DFT results

We ran HSE06 hybrid DFT on wurtzite GaN (P63mc) and found that its computed min. direct gap is 3.044 eV. When it is measured, the band gap is 3.5 eV (wurtzite). We ran HSE06@PBE on GaAl2Sb3 (Imm2) and found that its computed min. direct gap is 1.602 eV. We ran HSE06@PBE on sphalerite (ZnS) (at p = 6 GPa) and found that its computed min. direct gap is 3.533 eV. As measured, ZnS (β, zincblende, F-43m) at ambient pressure has a band gap of 3.84 eV. When PbSrTi2O6 (P4/mmm) (cell parameters taken from PbCaTi2O6) is calculated with DFT (PBEsol), the computed min. direct gap is 1.533 eV. When TiSiO4 (P2) is calculated with PBE0, the computed min. direct gap is 6.505 eV. We ran DFT-LDA on a two-dimensional structure of BiSbTe3 and found that its computed min. direct gap is 0.982 eV. When SnGeSi2O8 (P3) ((0001) biaxial strain, ε = +1.6%) is calculated with r2SCAN meta-GGA, the computed min. direct gap is 4.160 eV. When ordered In0.8Al0.2P (I-4) is calculated with HSE06 hybrid DFT, the computed min. direct gap is 1.722 eV. In the lab, In0.8Al0.2P (P63mc) shows a band gap of 1.8 eV (nanostructure, 300 K, broad cathodoluminescence peak assigned to the shell). When ordered Sc0.5Ga0.5N (P2/m) is calculated with DFT (PBEsol), the computed min. direct gap is 1.066 eV. We ran B3LYP on TiPtSi (F-43m) (+1% strain along [001], no Poisson relaxation) and found that its computed min. direct gap is 2.957 eV. When Ga2AsCl (Pmn21) ((001) biaxial strain, ε = -1%) is calculated with HSE06@PBE, the computed min. direct gap is 1.812 eV. When MgSeO4 (Cmcm) (on the lattice of MgSO4) is calculated with mBJ, the computed min. direct gap is 5.697 eV.